formula & symmetry & system & theory & remark & result & experiment \\
\hline
wurtzite gallium phosphide & P6$_{3}$mc, no. 186 & uniaxial [11$\bar{2}$0] strain of +0.8% & DFT (LDA) & - & total energy per atom referenced to zero strain 0.535 meV/atom; uniaxial normal stress (compression negative) 1.114 GPa & - \\
AlGaInAs$_{3}$ & Imm2, no. 44 & - & DFT-PBEsol & - & theoretical minimum direct band gap 0.453 eV & - \\
Al$_{2}$Ag$_{2}$La & I4/mmm, no. 139 & at 6 GPa & DFT-r2SCAN & - & volume per atom 20.2 Å³ per atom & - \\
AuLaTe & P4/nmm, no. 129 & - & DFT-PBEsol & - & frequency of the lowest Γ-point optical mode (negative values denote imaginary frequencies) 29.08 cm⁻¹ & - \\
InMg$_{2}$PN$_{4}$ & Pmn2$_{1}$, no. 31 & - & DFT-PBEsol & without LO-TO splitting & top zone-centre optical mode 900 cm⁻¹ & - \\
Hg$_{4}$Cd$_{2}$STe$_{5}$ & P3m1, no. 156 & uniaxial [1$\bar{1}$00] strain of +0.5% & r2SCAN+SOC & - & theoretical bandgap energy 0.00 eV & - \\
iron monoboride & Cmcm, no. 63 & - & DFT-PBEsol & - & total magnetic moment per atom 0.56 μB/atom & FeB (FeB type, Pnma): saturation moment per atom 0.56 μB (bulk magnetic measurements) \\
Sr2Ca2Cd2P2BiSb & Cm & - & r2SCAN+SOC & - & formation energy from the elements -1.01 eV atom⁻¹ & - \\
NbTiF$_{6}$ & Fm$\bar{3}$m, no. 225 & - & DFT-r2SCAN & - & formation energy from the elements -3.30 eV atom⁻¹ & - \\
magnesium cyanamide & P6$_{3}$/mmc, no. 194 & - & SevenNet-l3i5 (machine-learned potential) & - & volume per atom 11.2 Å³ per atom & - \\
TaLaCa$_{2}$O$_{6}$ & C2/m, no. 12 & sheared by +3.38% between the [100] and [010] axes & HSE06+BSE & doubtful & lowest direct exciton binding energy 0.590 eV; 589 nm refractive index with excitonic contributions included 2.173 & - \\
Mo$_{2}$VTiO$_{6}$ & R3, no. 146 & (0001) in-plane biaxial strain of +1.2% & DFT-r2SCAN & doubtful; without LO-TO splitting & top zone-centre optical mode 595 cm⁻¹ & - \\
OsAgCsO$_{4}$ & I$\bar{4}$, no. 82 & - & r2SCAN+D3(BJ) & - & theoretical bandgap energy 0.94 eV & - \\
AlIn$_{2}$Sc$_{3}$N$_{6}$ & P$\bar{3}$m1, no. 164 & - & DFT-r2SCAN & - & effective mass of electrons 0.62 m0 & - \\
Lu$_{4}$N$_{2}$S$_{2}$Se & C2/m, no. 12 & - & DFT-PBEsol & - & directionally averaged hole effective mass (harmonic mean) 0.548 m0 & - \\
Zn$_{4}$NaAs$_{3}$ & R$\bar{3}$m, no. 166 & - & DFT (LDA) & - & theoretical bandgap energy 0.00 eV & - \\
AlAgSeTe & I2$_{1}$2$_{1}$2$_{1}$, no. 24 & - & mTASK & - & theoretical bandgap energy 2.71 eV & - \\
ceria (CeO$_{2}$) & - & (110) in-plane biaxial strain of -3% & revTPSS & - & total energy per atom referenced to zero strain 23.79 meV/atom; average in-plane stress (tensile positive) -9.421 GPa & - \\
RaSnF6 & R-3 & at 3 GPa & r2SCAN+D3(BJ) & without LO-TO splitting & top zone-centre optical mode 583 cm⁻¹ & - \\
Na2Bi2O2SSe & P4mm & -1.5% uniaxial strain along [001] & DFT-r2SCAN & - & unit-cell edge length a 4.053 Å; c-axis lattice parameter 9.254 Å; mass per unit volume 6.631 g/cc; average nearest-neighbor distance 2.530 Å; shortest bond length from Na to its first coordination sphere 2.685 Å; distance from sodium to the furthest atom in its first coordination sphere 2.866 Å & - \\
V2Al & Cmcm & at 9 GPa & DFT-r2SCAN & - & theoretical bandgap energy 0.00 eV & - \\
Mn$_{2}$La$_{2}$O$_{3}$Te$_{2}$ & I4/mmm, no. 139 & in the unit cell of La$_{2}$Mn$_{2}$O$_{3}$Se$_{2}$ & optB86b-vdW & - & total magnetic moment per atom 0.00 μB/atom & - \\
dititanium nitride & Pnnm, no. 58 & in the unit cell of Hf$_{2}$N & DFT-PBEsol & - & average nearest-neighbor distance 2.161 Å; mean Ti-site bond distance (CN = 3) 2.209 Å & - \\
MoVN & P31m, no. 157 & - & DFT-HSE06 & - & theoretical bandgap energy 0.00 eV & - \\
Pd3Al & Pm-3m & - & SCAN & - & volume per atom 14.3 Å³ per atom & - \\
TiHfAl$_{4}$O$_{10}$ & Amm2, no. 38 & - & DFT-r2SCAN & doubtful & effective mass of electrons 3.98 m0 & - \\
cubic SrF2 & Fm-3m & - & DFT (LDA) & - & volume per atom 15.1 Å³ per atom & volume 15.54 Å³/atom (diffraction) \\
B$_{3}$PAsSb & Cm, no. 8 & - & DFT-PBEsol & - & frequency of the lowest Γ-point optical mode (negative values denote imaginary frequencies) 145.9 cm⁻¹ & - \\
cobalt diarsenide & P2$_{1}$/c, no. 14 & uniaxial [010] strain of -0.5% & PET-OMat-S (machine-learned potential) & - & mean κ$_{lat}$ (T = 300 K) 19.58 W/(m·K); orientation-averaged phonon thermal conductivity at 300 K for isotopically pure material 19.58 W/(m·K) & unstrained CoAs2 (P21/c): thermal conductivity 11.7 W/(m K) (polycrystal, 300 K, total thermal conductivity) \\
LuFrTe$_{2}$ & P6$_{3}$/mmc, no. 194 & - & DFT-r2SCAN & - & mass per unit volume 6.921 g/cc; average nearest-neighbor distance 3.265 Å; unit-cell edge length a 4.471 Å; c-axis lattice parameter 18.11 Å; mean Te-site bond distance (CN = 3) 3.065 Å & - \\
Zn$_{6}$Te$_{5}$S & Cm, no. 8 & (001) in-plane biaxial strain of +2% & PET-MAD-S 1.6+D3(BJ) (machine-learned potential) & - & frequency of the lowest Γ-point optical mode (negative values denote imaginary frequencies) 38.64 cm⁻¹ & - \\
AlPtHfLi & F$\bar{4}$3m, no. 216 & in the unit cell of LiHfPtIn & DFT-r2SCAN & - & theoretical bandgap energy 1.30 eV & - \\